With MS0, we obtain for cubic TiCaF6 in Fm-3m a computed minimum direct band gap of 5.455 eV. With PBEsol, we obtain for tetragonal InIr2Ge in P4/mmm a Debye temperature (elastic) of 251.8 K. Calculations on trigonal CV2 in P-3m1 with PBEsol+DMFT yield a maximum long-time d-shell magnetic moment in the paramagnetic phase of 0.093 μB, a maximum equal-time d-shell moment of 1.770 μB and a quasi-particle mass in units of the bare band mass of 1.207. With PET-MAD-S 1.6 (machine-learned potential), we obtain for ZnGaSbTe in R3m a ΔEf of -0.39 eV atom⁻¹. With PBEsol, we obtain for orthorhombic AgYTe2 in Pmm2 a lowest zone-center optical phonon frequency (negative if imaginary) of 27.91 cm^-1. With HSE06, we obtain for Pb6Se3TeS2 in C2/m a ΔEf of -0.55 eV atom⁻¹. With PBEsol, we obtain for monoclinic Al2GaInN4 in Cm a Voigt–Reuss–Hill shear modulus of 91.43 GPa, a Hill-averaged Young's modulus of 234.2 GPa, a VRH Poisson's ratio of 0.281, a Vickers hardness HV from an empirical formula of 13.81 GPa and an aggregate compressional wave velocity VP of 7.635 km s⁻¹. Calculations on rhombohedral Zn3Mg2S2Se3 in R3m with HSE06 yield a computed minimum direct band gap of 2.744 eV and a directional harmonic mean hole mass ⟨1/mh*⟩⁻¹ of 0.436 m_0. Calculations on triclinic MoLuO4Cl in P-1 (+2% (001) biaxial strain) with DSH+SOC yield a computed minimum direct band gap of 5.544 eV. With rev-vdW-DF2, we obtain for trigonal Zn2PdPt3Y2 in P3m1 (remark: doubtful: it includes the strain energy of another functional's geometry) a ΔEf of -0.94 eV atom⁻¹. With HSE06, we obtain for rhombohedral Al2Zn3Te6 in R3 a computed minimum direct band gap of 2.453 eV. With r²SCAN, we obtain for orthorhombic Al3B2As5 in Imm2 (in the unit cell of Ga3B2As5) (remark: without LO-TO splitting) a maximum zone-center phonon frequency (no LO-TO splitting) of 606 cm^-1. With r²SCAN, we obtain for MgYNO in Pmc21 a cell volume per atom of 14.4 Å³ per atom. Calculations on tetragonal Al2ZnCr in I-4m2 with PET-OMat-S (machine-learned potential) (remark: without LO-TO splitting) yield a maximum zone-center phonon frequency (no LO-TO splitting) of 343 cm^-1. With r2SCAN+SOC, we obtain for triclinic AlLuIn2Se5S in P1 a ΔEf of -1.07 eV atom⁻¹. Calculations on tetragonal Sn2CdMgP4 in I-4 with HSE06 yield a ΔEf of -0.28 eV atom⁻¹. With r2SCAN+D3(BJ), we obtain for monoclinic TiHf2SSe5 in Cm (under 6 GPa) an a-axis length of 12.96 Å, a b-axis length of 3.576 Å, a lattice parameter c of 8.409 Å, a density of 7.308 g/cm^3, an average distance from each atom to its closest neighbor of 2.535 Å and a shortest center-to-vertex distance in the Se coordination polyhedron of 2.521 Å. With MACE-MPA-0 (machine-learned potential), we obtain for Mg3SnO in Pm-3m (remark: without LO-TO splitting) a maximum zone-center phonon frequency (no LO-TO splitting) of 360 cm^-1. Calculations on hexagonal ZnBaGe in P63/mmc (+2.4% (0001) biaxial strain) with MACE-MPA-0 (machine-learned potential) yield a cell volume per atom of 29.2 Å³ per atom. In the lab, unstrained ZnBaGe (P63/mmc) shows a volume of 27.68 Å³/atom (diffraction). With rVV10, we obtain for TiZrSnS6 in Cm (-0.8% biaxial strain in the (001) plane) a lowest zone-center optical phonon frequency (negative if imaginary) of -51.83 cm^-1. Calculations on rhombohedral SbAsN6 in R3 (uniaxial strain ∥ [11-20]: +0.5%) with PET-OMAD-S (machine-learned potential) yield an E(ε) − E(0) of 0.008 meV atom⁻¹ and a uniaxial stress (tension positive) of 0.369 GPa. Calculations on La3Al2 in Immm with PET-OMat-S (machine-learned potential) yield a ΔEf of -0.31 eV atom⁻¹. Calculations on hexagonal Hf4N2AsTe in P-6m2 (in the unit cell of Hf4C2AsTe) with optB88-vdW yield a near-Fermi-level density of states (DOS, window half-width ≈ 0.2 eV) of 0.419 states/eV per atom. With HSE06, we obtain for Sr2CuO3 in Immm (+2.4% biaxial strain in the (001) plane, other dimensions held) a near-Fermi-level density of states (DOS, window half-width ≈ 0.2 eV) of 0.088 states/eV per atom, an E(ε) − E(0) of 10.90 meV atom⁻¹ and a mean in-plane normal stress in the tension-positive convention of 4.709 GPa.